Calculated properties

We ran r2SCAN on Ni4Zr3Sb2As2 in I-42m (remark: without LO-TO splitting) and found that its highest optical phonon frequency at Γ is 262 1/cm.

We ran r2SCAN on Zn(OH)2 (zinc hydroxide) in P2_12_12_1 (remark: without LO-TO splitting) and found that its highest optical phonon frequency at Γ is 3381 1/cm.

We ran r2SCAN on MgP in P4_2/mnm (remark: without LO-TO splitting) and found that its highest optical phonon frequency at Γ is 447 1/cm.

We ran r2SCAN on PtCa2O4 in Pbam (remark: without LO-TO splitting) and found that its highest optical phonon frequency at Γ is 604 1/cm.

When AgMg2InSe4 in Cm is calculated with r²SCAN+rVV10 (remark: without LO-TO splitting), the highest optical phonon frequency at Γ is 314 1/cm.

We ran r2SCAN on Sn4Cu3CaO12 in Im-3 (remark: without LO-TO splitting) and found that its highest optical phonon frequency at Γ is 691 1/cm.

When Ba3P2Se8 in P-3m1 is calculated with r²SCAN+rVV10 (remark: has imaginary modes; without LO-TO splitting), the highest optical phonon frequency at Γ is 475 1/cm.

When VNiF6 in P-1 is calculated with r²SCAN+U (remark: without LO-TO splitting), the highest optical phonon frequency at Γ is 648 1/cm.

We ran r2SCAN on Sr2CuO2F2 in I4/mmm (remark: without LO-TO splitting) and found that its highest optical phonon frequency at Γ is 473 1/cm.

When NiRuSe4 in P21/c is calculated with r2SCAN (remark: without LO-TO splitting), the highest optical phonon frequency at Γ is 259 1/cm.

We ran r2SCAN on ordered Ba0.5Sr0.5TiO3 in P4/mmm (remark: has imaginary modes; without LO-TO splitting) and found that its highest optical phonon frequency at Γ is 721 1/cm.

We ran r2SCAN on hexagonal TcBaO3 (remark: without LO-TO splitting) and found that its highest optical phonon frequency at Γ is 739 1/cm.

We ran r2SCAN on InCuO3 in R3m (remark: without LO-TO splitting) and found that its highest optical phonon frequency at Γ is 648 1/cm.

We ran r²SCAN+U on Ge2VO6 in C2/c (remark: has imaginary modes; without LO-TO splitting) and found that its highest optical phonon frequency at Γ is 984 1/cm.

We ran r2SCAN on Zn2GeF8 in C2/m (remark: without LO-TO splitting) and found that its highest optical phonon frequency at Γ is 651 1/cm.

When Cu3(AsO4)2 (copper(II) arsenate) in P-1 is calculated with r2SCAN (remark: without LO-TO splitting), the highest optical phonon frequency at Γ is 867 1/cm.

When Ca(AsF6)2 (calcium hexafluoroarsenate) in P-4m2 is calculated with r²SCAN+rVV10 (remark: has imaginary modes; without LO-TO splitting), the highest optical phonon frequency at Γ is 770 1/cm.

When ZrW2O8 in P-3m1 is calculated with r²SCAN+rVV10 (remark: without LO-TO splitting), the highest optical phonon frequency at Γ is 1048 1/cm. Measurements on ZrW2O8 (P213) find a highest zone-centre phonon of 1030 cm⁻¹ (powder, 298 K, Raman).

When Cr3RbS3 in P6_3/m is calculated with r2SCAN (remark: without LO-TO splitting), the highest optical phonon frequency at Γ is 340 1/cm.

We ran r2SCAN on RhAg7F12 in R-3 (remark: has imaginary modes; without LO-TO splitting) and found that its highest optical phonon frequency at Γ is 511 1/cm.

When PtCoNd2O6 in P2_1/c is calculated with r²SCAN+U (remark: without LO-TO splitting), the highest optical phonon frequency at Γ is 618 1/cm.

We ran r²SCAN+U on ScFe2F9 in P-3m1 (remark: without LO-TO splitting) and found that its highest optical phonon frequency at Γ is 667 1/cm.

We ran r2SCAN on OsNa2O4 in P-62m (remark: has imaginary modes; without LO-TO splitting) and found that its highest optical phonon frequency at Γ is 846 1/cm.

We ran r2SCAN on LuInO3 in P63cm (remark: without LO-TO splitting) and found that its highest optical phonon frequency at Γ is 645 1/cm.

When BaFe2Al9 in P6/mmm is calculated with r2SCAN (remark: without LO-TO splitting), the highest optical phonon frequency at Γ is 462 1/cm.

When ScFeMgO4 in Imma is calculated with r²SCAN+U (remark: without LO-TO splitting), the highest optical phonon frequency at Γ is 701 1/cm.

When Cu3GeO4 in Pmn21 is calculated with PBEsol+U (remark: without LO-TO splitting), the highest optical phonon frequency at Γ is 733 1/cm.

We ran r2SCAN on ScErS3 in Pnma (remark: without LO-TO splitting) and found that its highest optical phonon frequency at Γ is 362 1/cm.

When Ti2Si2O7 in C2/m is calculated with r²SCAN+U (remark: has imaginary modes; without LO-TO splitting), the highest optical phonon frequency at Γ is 1173 1/cm.

We ran r2SCAN on Pr2CuO4 (praseodymium cuprate) in Cmce (remark: without LO-TO splitting) and found that its highest optical phonon frequency at Γ is 687 1/cm. Experimentally, Pr2CuO4 (T' structure, body-centred tetragonal, I4/mmm) has a highest zone-centre phonon of 505 cm⁻¹ (300 K, infrared reflectance).

When VHfP in Pnma is calculated with r2SCAN (remark: without LO-TO splitting), the highest optical phonon frequency at Γ is 408 1/cm.

When FeBa12Si3S20 in Pm is calculated with r²SCAN+rVV10 (remark: without LO-TO splitting), the highest optical phonon frequency at Γ is 562 1/cm.